Calculated properties

[r2SCAN] NiMo [Pm-3m]: density of states within about 0.2 eV of the Fermi level = 1.426 states/eV per atom, mean Fermi velocity = 3.453 10⁵ m/s
[PET-OMat-S (machine-learned potential)] LaMnCu2 [P4/mmm] (remark: not the ground state; without LO-TO splitting): highest zone-center phonon = 190 cm⁻¹
[AM05] Pb2HfZrO6 [P4/mmm] (remark: doubtful): hole mass (harmonic mean over directions) = 1.575 m_e
[PET-OMAD-S (machine-learned potential)] ZrNbB4 [P6/mmm], on the lattice of TiNbB4: bulk modulus = 336 GPa
[PBE] ordered HgTe0.5S0.5 [P-4m2] (remark: without LO-TO splitting): highest zone-center phonon = 194 cm⁻¹
[PBE+D3(BJ)] 2H ε-GaSe: lattice constant a = 3.774 Å, lattice constant c = 15.84 Å, density = 5.055 g/cm³, mean distance to the nearest neighbour = 2.460 Å; vs experiment: a = 3.755 Å; GaSe (hexagonal, P63/mmc): density 5.03 g/cm³
[PBE] NbTiCr2N2 [P4mm]: Drude plasma energy (mean over directions) = 5.192 eV, Drude plasma energy (in the basal plane) = 6.056 eV, Drude plasma energy (along c) = 2.742 eV, resistivity times mean free path, ρλ (mean over directions) = 10.54 10⁻¹⁶ Ω m², resistivity times mean free path, ρλ (in the basal plane) = 7.988 10⁻¹⁶ Ω m², resistivity times mean free path, ρλ (along c) = 29.15 10⁻¹⁶ Ω m²
[LDA] MoSeTe [P-6m2], -1% biaxial strain in the (0001) plane: volume = 21.1 Å³ per atom
[r2SCAN] In2GaP3 [Imm2] (remark: doubtful: it includes the strain energy of another functional's geometry): formation energy = -0.40 eV per atom
[HSE06] t-Se: calculated band gap = 1.72 eV; vs experiment: band gap 1.8 eV (hexagonal selenium, quoted experimental value)
[r2SCAN] SnGeSiCO8 [Imm2]: electron effective mass = 0.40 electron masses
[PBE] L10 NiCu, +1.5% biaxial strain in the (100) plane: volume = 11.5 Å³ per atom
[LDA] LaGa6 [Pm-3m] (remark: doubtful: differences from other cells or methods may come from unequal k-meshes, smearings or other settings): density of states within about 0.2 eV of the Fermi level = 0.503 states/eV per atom
[PBE+D3(BJ)] LuTaCl8 [P2]: lattice constant a = 6.191 Å, lattice constant b = 7.350 Å, lattice constant c = 6.225 Å, density = 3.896 g/cm³, mean distance to the nearest neighbour = 2.373 Å, β of the conventional cell = 105.8 °
[PET-OMAD-S (machine-learned potential)] RbSnBr2I [P4/mmm]: shear modulus (Hill average) = 6.94 GPa, Young's modulus (Hill average) = 18.51 GPa, elastic constant C11 = 48.34 GPa, elastic constant C12 = 5.85 GPa, elastic constant C13 = 3.82 GPa, elastic constant C33 = 43.09 GPa
[PBEsol] BaFe2ZrO6 [P4/mmm]: density = 6.903 g/cm³, mean distance to the nearest neighbour = 2.009 Å, lattice constant a = 3.752 Å, mean distance from the Fe site to its 6 nearest neighbours = 1.888 Å
[MEAM (force field)] MnFe3 [Pm-3m], +0.5% biaxial strain in the (001) plane: lowest optical phonon at the zone centre (negative if imaginary) = 128.5 cm⁻¹
[PBE] ScGe2InTe5 [P3m1], at 2 GPa: calculated band gap = 0.00 eV
[PBE] CdPtF6 [R-3m]: volume = 18.1 Å³ per atom; vs experiment: CdPtF6 (R-3): volume 13.82 Å³/atom (diffraction)
[PET-OMat-S (machine-learned potential)] OsSb2 [Pnnm], -1% uniaxial strain along [100]: energy relative to the unstrained cell = 1.027 meV/atom, uniaxial stress, positive in tension = -1.533 GPa
[r2SCAN] ordered WGe0.8Si1.2 [Cm], +1% biaxial strain in the (001) plane: density of states within about 0.4 eV of the Fermi level = 0.141 states/eV per atom
[LDA] ScSbO4 [Cmmm], +1.8% shear strain between [001] and [010]: electron effective mass = 0.32 electron masses
[PBE] Li2FeO2 [P-3m1]: magnetic moment = 0.80 μB per atom
[PBEsol] In2AlSb3 [P3m1]: shear modulus (Hill average) = 23.15 GPa, Young's modulus (Hill average) = 59.52 GPa, elastic constant C11 = 81.25 GPa, elastic constant C12 = 31.09 GPa, elastic constant C13 = 26.08 GPa, elastic constant C33 = 86.89 GPa
[r2SCAN] K3Cr2O2F7 [C2/c]: magnetic moment = 0.29 μB per atom
[GLLB-SC] Cs2AgInCl6 double perovskite [Fm-3m], at 2 GPa: calculated smallest direct gap = 2.333 eV
[PBE] Ta4NiS8 [P-3m1]: density of states within about 0.4 eV of the Fermi level = 0.555 states/eV per atom
[PBEsol] In2GaP2As [P3m1]: bulk modulus = 66 GPa
[PBE+U] Ba4Ni2In2O9 [Fmmm]: formation energy = -2.20 eV per atom
[RPBE] MnBi2Te4, sheet, +3% biaxial strain in its plane: magnetic moment = 0.71 μB per atom
[r2SCAN] InAl3N4 [Cm], -1.5% uniaxial strain along [010]: lattice constant a = 11.81 Å, lattice constant b = 3.154 Å, lattice constant c = 5.600 Å, density = 4.536 g/cm³, mean distance to the nearest neighbour = 1.911 Å, shortest distance from N to its first shell of neighbours = 1.852 Å
[PBEsol] YSc2Al2N5 [R3m]: volume = 10.6 Å³ per atom